Simulation summary

## BrCo₂P (space group P6̄m2, no. 187)
rev-vdW-DF2 results
mean atomic volume: 18.2 Å³ per atom

## O₆PbSrTi₂ (space group I4̄2m, no. 121), biaxially strained by +3% in the (001) plane
DFT-PBEsol results
E(ε) − E(0): 19.78 meV/atom
mean in-plane stress σ∥ (positive = tensile): 8.918 GPa

## N₄VZr₃ (space group Pm3̄m, no. 221), biaxially strained by -0.5% in the (001) plane
DFT-PBE results
calculated energy band gap: 0.00 eV

## NbO₄Ti (space group I4̄m2, no. 119)
DFT (r2SCAN) results
mean atomic volume: 12.4 Å³ per atom

## ISb₂Se₈ (space group I422, no. 97)
DFT-PBE results
DOS within ~0.4 eV of EF: 0.419 states/eV per atom

## In2Al4N5P (space group P3m1), -0.5% biaxial strain in the (0001) plane
PET-MAD-S 1.6 (machine-learned potential) results
E(ε) − E(0): 0.587 meV/atom
mean in-plane stress σ∥ (positive = tensile): -1.411 GPa

## rock-salt vanadium monoxide
DFT-PBEsol results
remark: without LO-TO splitting
ω_max(Γ): 243 cm^-1

## CdLi₂S₄Si (space group I4̄, no. 82)
DFT-PBE results
remark: without LO-TO splitting
ω_max(Γ): 488 cm^-1

## germanium-III
DFT-PBE results
theoretical density: 5.578 g/cm³
average distance from each atom to its closest neighbor: 2.522 Å
a: 6.014 Å
lattice constant c: 7.173 Å
d_min(Ge–any atom): 2.522 Å
expt.: density 5880 kg/m³ (γ, tP12, metastable, decompressed from high pressure), a = 5.93, c = 6.98 Å (st12)

## scandium tantalate (ScTaO₄) (space group P4̄m2, no. 115)
DFT (LDA) results
a: 3.462 Å
lattice constant c: 5.078 Å
theoretical density: 7.908 g/cm³
average distance from each atom to its closest neighbor: 2.008 Å

## BiSbSeTe₂ (space group P2₁/m, no. 11), uniaxial strain ∥ [100]: +1.2%
PBE+D3(BJ) results
E(ε) − E(0): 0.744 meV/atom
uniaxial tensile stress (negative in compression): 0.654 GPa

## PbSn (space group F222, no. 22), biaxially strained by -0.5% in the (100) plane
DFT-PBEsol results
DOS within ~0.2 eV of EF: 0.539 states/eV per atom
E(ε) − E(0): 0.518 meV/atom
mean in-plane stress σ∥ (positive = tensile): -0.487 GPa

## ordered Cd₀.₆₂₅Hg₀.₃₇₅Te (space group Pm, no. 6), Pm chemical order, 54% hetero-pairs
DFT (LDA) results
remark: doubtful: the gap is so narrow that the bands may be crossed or inverted
calculated energy band gap: 0.07 eV

## NbTi2C2Si (space group P-6m2)
DFT (LDA) results
enthalpy of formation: -0.84 eV atom⁻¹

## ordered W₀.₅Mo₀.₅ (space group Cmmm, no. 65), biaxially strained by +2% in the (010) plane
DFT (r2SCAN) results
DOS within ~0.2 eV of EF: 0.494 states/eV per atom
avg. Fermi velocity vF: 8.028 10⁵ m/s
mean in-plane stress σ∥ (positive = tensile): 8.867 GPa

## AuCoIn₂ (space group Cmmm, no. 65), biaxially strained by +2% in the (100) plane
DFT-PBE results
remark: doubtful
maximum local spin moment: 1.385 μ_B

## palladium monosilicide (PdSi) (space group P2₁3, no. 198)
MACE-MPA-0 (machine-learned potential) results
mean atomic volume: 14.2 Å³ per atom
expt.: PdSi (Pnma): volume 14.51 Å³/atom (diffraction)

## arsenic (As) (space group Pm3̄m, no. 221)
PW91 results
DOS within ~0.2 eV of EF: 0.429 states/eV per atom

## VW (space group R-3m)
DFT-PBEsol results
mean atomic volume: 14.4 Å³ per atom

## CsCl-type AuTi
DFT-PBE results
DOS within ~0.2 eV of EF: 1.210 states/eV per atom
avg. Fermi velocity vF: 2.720 10⁵ m/s
degree of spin polarisation around EF: 25.70 %
maximum local spin moment: 0.689 μ_B
expt.: AuTi (orthorhombic Pmma): ordered moment 0.15 μB (for Ti, neutron diffraction)

## WSTe (space group P-6m2), -1.2% biaxial strain in the (0001) plane
PBE+D3(BJ) results
a: 3.271 Å
lattice constant c: 13.03 Å
theoretical density: 9.447 g/cm³
average distance from each atom to its closest neighbor: 2.565 Å
minimum first-shell coordination distance d_min of Te: 2.697 Å
longest Te bond length in the first coordination shell: 2.697 Å

## In₂N₅Sc₂Y (space group Imm2, no. 44)
DFT-PBEsol results
remark: doubtful
direction-averaged hole mass mh (harmonic mean): 0.382 m_0

## rhombohedral LAO (space group R3̄c, no. 167)
DFT-PBEsol results
a: 5.353 Å
lattice constant c: 13.04 Å
theoretical density: 6.583 g/cm³
average distance from each atom to its closest neighbor: 2.016 Å
expt.: a = 3.793 Å (perovskite, pseudocubic perovskite cell), density 6.532 g/cm³ (perovskite, from unit-cell volume)

## CoNi3Ge2Si2 (space group Pm), -1.5% biaxial strain in the (001) plane
DFT (LDA) results
DOS within ~0.2 eV of EF: 0.314 states/eV per atom